Simulation summary

According to SCAN, a 2D sheet of rhombohedral HgPbTe2 (R3m) (3-layer) (remark: doubtful: the gap is so narrow that the bands may be inverted) has a conduction-band effective mass of 0.04 mₑ.

At the PET-MAD-S 1.6+D3(BJ) (machine-learned potential) level, the (010) facet of monoclinic NaCuO2 (sodium cuprate(III)) (C2/m) (t_film = 8.3 Å) shows a surface energy σ of 2.48 J/m^2.

At the DFT (PBEsol) level, tetragonal Al5Cd2(100) (I4/mmm) (t_film = 4.4 Å) shows an average nearest-neighbor distance of 2.838 Å, a separation of the film's two opposite outermost atomic planes of 3.035 Å and a min. internuclear distance of 2.754 Å.

At the WC level, the (110) surface of rock-salt TiC (Fm-3m) (15.3 Å film) shows a mean density of states in a window of roughly ±0.2 eV centred on E_F of 0.325 states/eV per atom.

At the DFT (PBE) level, rhombohedral FeCo(11-20) (R-3m) (t_film = 8.9 Å) shows a surface energy σ of 2.35 J/m^2.

At the r2SCAN meta-GGA level, v_N^{0} (site 2 of 2) in monoclinic Al3Sc2YN6 (C2/m) (36-atom supercell) shows a calculated energy separation between the highest filled and lowest empty states of 0.000 eV.

As measured, SiO2 (amorphous) has an ionisation energy of 9.4 eV. At the DFT (PBEsol) level, the (100) surface of alpha-cristobalite SiO2 (P41212) (7.5 Å film) shows an ionisation energy of 8.02 eV.

At the DFT-LDA level, rhombohedral InAlO3(11-20) (R3c) (t_film = 5.2 Å) shows a calculated E_g of 1.37 eV.

According to PW91, D03 GaFe3(110) (Fm-3m) (t_film = 8.0 Å) has a mean density of states in a window of roughly ±0.2 eV centred on E_F of 0.918 states/eV per atom, a spin polarisation of the electronic states near the Fermi level of -42.20 % and a highest spin moment of any atom of 2.442 μ_B.

According to DFT (PBEsol), O_Cl in orthorhombic CsHClF (Ima2) (substitution level 1/8) has a net spin magnetic moment per cell of 1 μ_B.

At the HSEsol level, a neutral Al vacancy in ScAlSb2 (R3m) (28-atom cell) shows a calculated energy separation between the highest filled and lowest empty states of 0.594 eV, a net spin magnetic moment per cell of 1 μ_B and a highest spin moment of any atom of 0.100 μ_B.

As measured, MnP (Pnma) has a saturation moment per atom of 0.65 μB (MnP type, saturation magnetisation). According to DFT (PBE), orthorhombic manganese phosphide has a magnetic moment per atom of 0.70 μ_B/atom.

According to PBEsol+D3(BJ), a 2D sheet of orthorhombic Cu2SO4 (cuprous sulfate) (Fddd) (3-layer) has a calculated E_g of 1.55 eV.

According to DFT (PBEsol), the (001) surface of MnSe2 (Pa-3) (8.7 Å film) (remark: not the ground state) has a work function of 4.76 eV.

According to vdW-DF-cx, Hf_Nb in tetragonal NbTaC2 (P4/mmm) (substitution level 1/8) has a mean density of states in a window of roughly ±0.4 eV centred on E_F of 0.325 states/eV per atom.

According to DFT (PBE), orthorhombic MoWGeSi3(010) (Amm2) (t_film = 4.6 Å) has a work function of 4.37 eV.

At the DFT (PBEsol) level, TaNbVCN2 (Pm) shows a mean bond length at the N site for 5-fold coordination of 2.091 Å and a mean bond length at the C site for 5-fold coordination of 2.106 Å.

At the DFT (PBE) level, the (111) surface of Mn3Ge (Pm-3m) (10.4 Å film) shows a mean density of states in a window of roughly ±0.2 eV centred on E_F of 1.209 states/eV per atom, a spin polarisation of the electronic states near the Fermi level of 13.79 % and a highest spin moment of any atom of 2.106 μ_B.

At the DFT-LDA level, tetragonal SnMg2SiN4 (I-4) shows a cell length a of 4.670 Å and a unit-cell edge length c of 8.755 Å.

At the PET-OMat-S (machine-learned potential) level, orthorhombic MoTaWNb2 (Amm2) shows a transverse wave speed c_T in a polycrystalline solid of 2.140 km s⁻¹ and a Debye temperature from elastic constants of 278.2 K.

At the DFT (PBE) level, rhombohedral TaNa2AsO6 (R-3) shows a bulk modulus B_0 of 160 GPa.

At the BLYP level, v_Y^{0} in beta-YDS (C2/m) (33-atom supercell) shows a calculated largest spacing between adjacent energy levels near the Fermi level of 5.031 eV and a calculated energy separation between the highest filled and lowest empty states of 0.000 eV.

According to HSE06 hybrid DFT, orthorhombic InSc3N4 (Pmmm) has a calculated largest spacing between adjacent energy levels near the Fermi level of 1.735 eV and a calculated energy separation between the highest filled and lowest empty states of 1.735 eV.

At the DFT (PBEsol) level, monoclinic Rh3Te4 (C2/m) shows a volume per atom of 21.4 Å³/atom.

At the DFT (PBE) level, rhombohedral CoRh(10-10) (R-3m) (t_film = 5.3 Å) shows a magnetic moment per atom of 1.36 μ_B/atom.

At the DFT (PBEsol) level, orthorhombic Zr2Hf3C5(010) (Immm) (t_film = 6.9 Å) shows an average nearest-neighbor distance of 2.266 Å, a separation of the film's two opposite outermost atomic planes of 4.612 Å and a min. internuclear distance of 2.216 Å.

According to DFT (PBE), v_Hf^{0} in tetragonal ZrHfC2 (P4/mmm) (32-atom supercell) has a mean density of states in a window of roughly ±0.4 eV centred on E_F of 0.266 states/eV per atom.

According to DFT (PBEsol), the (001) surface of W2C (Pbcn) (5.2 Å film) (remark: doubtful) has a mean density of states in a window of roughly ±0.2 eV centred on E_F of 0.376 states/eV per atom.

According to DFT (PBEsol), rhombohedral FePd (iron palladium) (R-3m) has a cell length a of 2.680 Å, a unit-cell edge length c of 12.86 Å, a D_calc of 10.11 g/cm³, an average nearest-neighbor distance of 2.643 Å and a min. internuclear distance of 2.643 Å.

According to SevenNet-l3i5 (machine-learned potential), SbAsO5 (C2/c) has a Debye temperature from elastic constants of 392.8 K.

According to optB88-vdW, a 2D sheet of monoclinic TiZrSe2Te2 (Pm) (2-layer) (remark: doubtful) has a mean density of states in a window of roughly ±0.2 eV centred on E_F of 0.294 states/eV per atom.

As measured, InAs (wurtzite, P63mc) has a band gap of 0.48 eV (nanostructure, 10 K, polarized photocurrent spectroscopy). According to RPBE, the (10-10) surface of wurtzite InAs (P63mc) (3.7 Å film) has a calculated direct band gap of 1.714 eV.